First-principles data

## θ-Al2O3 (C2/m), -1% uniaxial strain along [001]
PBEsol results
volume per atom: 9.4 A^3/atom
observed: unstrained Al2O3 (C2/m): volume = 9.37 Å³/atom (diffraction)

## Ge5Sn3 (P3m1)
PET-OMat-S (machine-learned potential) results
volume per atom: 28.5 A^3/atom

## Ti3NbSi8 (#38)
SevenNet-0 (machine-learned potential) results
volume per atom: 14.6 A^3/atom

## rock salt TiN (#225)
RPBE results
volume per atom: 9.7 A^3/atom
observed: volume = 9.49 Å³/atom (diffraction)

## ordered Pd2Ge0.5Sn0.5 (#187)
SevenNet-l3i5 (machine-learned potential) results
volume per atom: 16.4 A^3/atom

## rock-salt AgBr (Fm-3m)
PBEsol results
volume per atom: 22.8 A^3/atom
observed: volume = 24.07 Å³/atom (diffraction)

## InN (F-43m), +3% uniaxial strain along [110]
PBEsol results
volume per atom: 15.7 A^3/atom
observed: unstrained InN (P63mc): volume = 15.39 Å³/atom (diffraction)

## wurtzite BN
optB88-vdW results
volume per atom: 6.1 A^3/atom
observed: BN (F-43m): volume = 5.91 Å³/atom (diffraction)

## TiHfSi (#194)
PBEsol results
volume per atom: 16.2 A^3/atom

## ordered NaAgSe0.5Te0.5 (#99)
PBE+D3 results
volume per atom: 23.4 A^3/atom

## YAlN2 (#166)
PET-MAD-S 1.6 (machine-learned potential) results
volume per atom: 11.4 A^3/atom

## K4P3I3 (#8)
rev-vdW-DF2 results
volume per atom: 43.6 A^3/atom

## ordered Na0.5Li0.5S (#156), +1% biaxial strain parallel to (0001)
PBE results
volume per atom: 20.2 A^3/atom

## Heusler LuCu2In (#225)
PBEsol results
volume per atom: 16.7 A^3/atom
observed: volume = 17.24 Å³/atom (diffraction)

## ordered Cs0.5Rb0.5I4 (#7)
LDA results
volume per atom: 41.7 A^3/atom

## Cs2SiF6 (Fm-3m), at 10 GPa
CHGNet 0.3.0 (machine-learned potential) results
volume per atom: 15.3 A^3/atom
observed: Cs2SiF6 (Fm-3m) at ambient pressure: volume = 19.52 Å³/atom (diffraction)

## cubic LaAlO3 (#221), -0.8% biaxial strain parallel to (001)
PBEsol+D3(BJ) results
volume per atom: 10.5 A^3/atom
observed: unstrained LaAlO3 (Pm-3m): volume = 11.11 Å³/atom (diffraction)

## Gd3Pt6NiC2 (P63/mmc)
PBE+U results
volume per atom: 16.3 A^3/atom

## AgCu3Ni2Sn2 (#25), ε_[100] = +0.75%, uniaxial
r2SCAN results
volume per atom: 14.3 A^3/atom

## RhAuPb4 (#97)
MACE-MPA-0 (machine-learned potential) results
volume per atom: 24.7 A^3/atom

## VHfCN (#160), -0.5% biaxial strain parallel to (0001)
WC results
volume per atom: 10.3 A^3/atom

## AuSbSn2 (#164)
PBEsol results
volume per atom: 25.9 A^3/atom

## ordered Si0.5Ge0.5 (#40), ε_[010] = -1%, uniaxial
PBEsol results
volume per atom: 21.4 A^3/atom

## K4ZnP2 (R-3m)
revPBE results
volume per atom: 35.5 A^3/atom
observed: volume = 34.53 Å³/atom (diffraction)